Bi3Sb3Sr10 (P-62m) was studied in r²SCAN+rVV10, where its Sb 5p orbital occupancy per atom equals 4.9 and its band center ε_5p − EF of occupied Sb states equals -2.33 eV.
O12V5 (P21/c) was studied in r²SCAN+U, where its stiffness coefficient c44 equals 29.6 GPa, its stiffness coefficient c55 equals 28.3 GPa, its stiffness coefficient c66 equals 44.6 GPa, its stiffness coefficient c15 equals 7.5 GPa, its stiffness coefficient c25 equals 9.3 GPa and its stiffness coefficient c35 equals 2.3 GPa.
Within r2SCAN, K2O7U2 (P21/c) is found to have an effective mass of holes normal to the (100) plane of 2.3 m_e, a hole mass parallel to the c-axis of 3.7 m_e and an effective mass of holes in the b direction of 4.5 m_e.
Pd2Pt8Rh (C2/m) was studied in r2SCAN, where its V/N equals 15.1 Å3/atom.
Ba2CuZnO4 (P4/mmm) was studied in r²SCAN+U, where its magnitude of the Cu quadrupole coupling constant equals 29.8 MHz, its highest ν_NQR(Cu) equals 14.9 MHz, its EFG tensor eigenvalue Vzz for Zn equals -21.2 ×10²¹ V/m², its quadrupole asymmetry parameter for zinc equals 0.00, its magnitude of the Zn quadrupole coupling constant equals 62.6 MHz and its highest ν_NQR(Zn) equals 18.8 MHz.
BaCaFe4O8 (P-31m) was studied in r²SCAN+U, where its average electron effective mass equals 21.00 m_e.
Cu3InPd4 (I4/mmm) was studied in r2SCAN, where its Pd 4d contribution to N(EF) in states per eV per Pd atom equals 0.17, its Cu 3d contribution to N(EF) in states per eV per Cu atom equals 0.13, its In 5s contribution to N(EF) in states per eV per In atom equals 0.070 and its In 5p contribution to N(EF) in states per eV per In atom equals 0.34.
AsBr4Li (C2/c) was studied in r²SCAN+rVV10, where its in-plane me* equals 1.8 m_e, its conduction-band density-of-states effective mass equals 4.1 m_e, its electron effective density of states (Nc) at room temperature equals 2.1e+20 cm⁻³, its energy separation to the next conduction band equals 0.03 eV, its hole mass equals 1.4 m_e and its in-plane effective mass of holes equals 1.7 m_e.
Al3GaLi4O8 (R-3m) was studied in r2SCAN, where its Ga 4s orbital occupancy per atom equals 0.5, its occupied Ga 4s band centre relative to the VBM equals -5.44 eV, its Ga 4p orbital occupancy per atom equals 0.8, its occupied Ga 4p band centre relative to the VBM equals -3.50 eV, its Al 3p orbital occupancy per atom equals 0.7 and its occupied Al 3p band centre relative to the VBM equals -3.40 eV.
Within r2SCAN, Ta14WZr (Cmmm) is found to have a reflectance trough wavelength of 540 nm and a reflectivity at the dip of 37 %.
Measurements on CaCr2O4 (Pnma) find an ordered moment of 2.88 μB (for Cr, 1.5 K, neutron powder diffraction). Within r²SCAN+U, CaCr2O4 (Cmcm) is found to have a maximum local spin magnetic moment μ_spin within a sphere of 2.39 μ_B and a relative energy of the lowest-lying non-altermagnetic spin structure (lowest altermagnet taken as zero) of -19 meV per magnetic atom.
Within r2SCAN, Cr3Si4 (I4/mmm) is found to have a bare intraband plasma frequency ħω_p of 2.33 eV, a lowest of the three principal unscreened plasma energies of 1.71 eV, a total solar absorptance of an opaque surface of 51 %, a fraction of daylight transmitted by a 10-nm-thick film of 28 % and an average interband ε₂ between 800 and 2500 nm of 24.
CsH2Te (Cmcm) was studied in r²SCAN+rVV10, where its bare intraband plasma frequency ħω_p equals 2.76 eV, its lowest of the three principal unscreened plasma energies equals 0.03 eV, its ħω of the lowest plasmon equals 1.72 eV, its onset of interband transitions equals 2.21 eV, its width of the transparency window above the plasmon equals 0.50 eV and its total solar absorptance of an opaque surface equals 73 %.
Cs3F6V (P21/c) was studied in r²SCAN+U, where its valence band edge splitting ΔEv between spin channels equals 3.46 eV and its E_CBM(opposite spin) − E_CBM equals 1.22 eV.
Within r2SCAN, Fe7Pt (Im-3m) is found to have a stiffness coefficient c11 of 271 GPa, a stiffness coefficient c12 of 158 GPa and a stiffness coefficient c44 of 107 GPa.
B4NbTi (Immm) was studied in r2SCAN, where its formation energy equals -0.95 eV atom⁻¹.
Within r2SCAN, B7CoY3 (Cmcm) is found to have an unscreened plasma frequency of 1.79 eV, a r.m.s. Fermi speed of 2.56 ×10⁵ m/s, a product of resistivity and mean free path of 41.6 ×10⁻¹⁶ Ω m², a lowest free-carrier plasma energy of 1.23 eV, a largest intraband plasma frequency of 2.48 eV and a product of resistivity and electron mean free path along the most favourable axis of 23.4 ×10⁻¹⁶ Ω m².
Within r²SCAN+U, Mn2Na10O9 (P-1) is found to have a formation energy of -1.63 eV atom⁻¹.
When CSi (8H, P63mc) is measured, the band gap is 2.86 eV (indirect, exciton gap). When CSi (cubic, F-43m) is measured, the smallest direct gap is 6.0 eV (300 K). Within HSE06, 84R-CSi (R3m) is found to have a computed lowest direct bandgap of 4.08 eV and a computed band gap with SOC of 2.86 eV.
Within r2SCAN, Y2AcS4 (Cmcm) is found to have a density of states at the Fermi level with spin-orbit coupling of 0.26 per eV per atom.
Fe12Ge3Ni (Pm-3m) was studied in r2SCAN, where its μ0M equals 1.91 T and its spin polarisation P(EF) equals -46 %.
CGa2Sc6 (Fm-3m) was studied in r2SCAN, where its C 2p orbital occupancy per atom equals 3.4 and its band center ε_2p − EF of occupied C states equals -3.26 eV.
Bi9CaLa2 (P4/mmm) was studied in r²SCAN+rVV10, where its real dielectric function ε1(633 nm) equals -18 and its imaginary part of the dielectric function at 633 nm equals 24.
Measurements on C8H8O3 (P-1) find a volume of 9.77 Å³/atom (296 K, diffraction). C8H8O3 (P-1) was studied in r²SCAN+rVV10, where its V/N equals 8.8 Å3/atom.
ordered Ba0.75Sr0.25Pt2 (R3m) was studied in r2SCAN, where its worst-axis resistivity scaling figure of merit ρ0 × λ equals 19.7 ×10⁻¹⁶ Ω m².
N2S3Y4 (C2/c) was studied in r²SCAN + spin-orbit coupling, where its spin splitting of the valence band equals 0.00 meV, its valence-band spin-splitting coefficient α equals 0.00 eV Å, its conduction-electron spin splitting equals 0.00 meV and its SOC-induced spin-splitting parameter α (conduction band) equals 0.00 eV Å.
MoPd2 (Immm) was studied in r2SCAN, where its formation energy equals -0.08 eV atom⁻¹.
Gd2O6Pu (P-3m1) was studied in r2SCAN, where its Nv at room temperature equals 7.6e+19 cm⁻³, its spacing between the uppermost valence band and the next one of like spin equals 0.66 eV and its energy spacing ΔE between the α- and β-spin valence-band tops equals 0.83 eV.
AsCaPt3 (P4/nmm) was studied in r2SCAN, where its V/N equals 18.5 Å3/atom.
BrCl5Na6 (C2/m) was studied in r2SCAN, where its formation energy equals -2.04 eV atom⁻¹.
Within r²SCAN+rVV10, HgMg2Se5Zn2 (I-4m2) is found to have an average electron effective mass of 0.16 m_e.
Na3Sc2InS6 (C2/m) was studied in r2SCAN, where its formation energy equals -1.70 eV atom⁻¹.